First-principles data

[GGA-PBEsol] As2S3, sheet, +1% uniaxial strain in its plane, at right angles to a shortest lattice vector (remark: without LO-TO splitting): highest zone-center phonon frequency = 399 cm-1
[WC] C3Hf2Ta (space group Immm, #71): density of states within about 0.2 eV of the Fermi level = 0.231 states/eV per atom
[GGA-PBEsol] WZ AsIn, (0001) in-plane biaxial strain of +2% (remark: without LO-TO splitting): highest zone-center phonon frequency = 201 cm-1; vs measured: AsIn (P63mc): highest zone-centre phonon = 217.2 cm⁻¹ (nanostructure, 78 K, Raman scattering)
[SevenNet-l3i5 (machine-learned potential)] Pb2ZrTiO6 (space group Amm2), -1% uniaxial strain along [100] (remark: doubtful: it relaxed to a cell whose proportions differ from the given one's by over 8%): volume = 14.6 Å³/atom
[GGA-PBE] ordered CoSi0.25Ge0.75 (space group Cm, #8): volume = 13.2 Å³/atom
[PET-MAD-S 1.6 (machine-learned potential)] C3HfMoTa (space group C2/m, #12): bulk modulus = 277 GPa
[HSE06+D3(BJ)-ATM] MgTe3Zn2 (space group Imm2, #44), (001) in-plane biaxial strain of +2%: theoretical smallest direct gap = 2.327 eV
[MACE-MPA-0 (machine-learned potential)] Nb2S8TiV (space group Cm, #8): formation energy = -0.85 eV/atom
[GGA-PBE] AlAs2Ga3N2 (space group P3m1, #156), under 10 GPa pressure: theoretical band gap = 0.00 eV
[MACE-MPA-0 (machine-learned potential)] GeHfMg2O6 (space group R3, #146): bulk modulus = 150 GPa
[LDA] Ge2HfO8Si (space group Cmm2, #35) (remark: without LO-TO splitting): highest zone-center phonon frequency = 879 cm-1
[LDA] HfO9Sr3Zr2 (space group Cmmm, #65) (remark: doubtful): hole mass (harmonic mean over directions) = 1.221 m_e
[GGA-PBE] CuPt2O3 (space group I4/mmm): density = 11.89 g/cm³, mean distance to the nearest neighbour = 2.134 Å, lattice constant a = 3.240 Å, lattice constant c = 13.35 Å, mean distance from the Pt site to its 6 nearest neighbours = 2.246 Å
[PET-MAD-S 1.6 (machine-learned potential)] Mo4Nb (space group Fmmm, #69): volume = 16.2 Å³/atom
[GGA-PBE] Br6HgSn, 2D sheet (remark: doubtful): hole mass (harmonic mean over directions) = 2.642 m_e
[PET-MAD-S 1.6+D3(BJ) (machine-learned potential)] F6GeKNa (space group F-43m, #216): formation energy = -3.00 eV/atom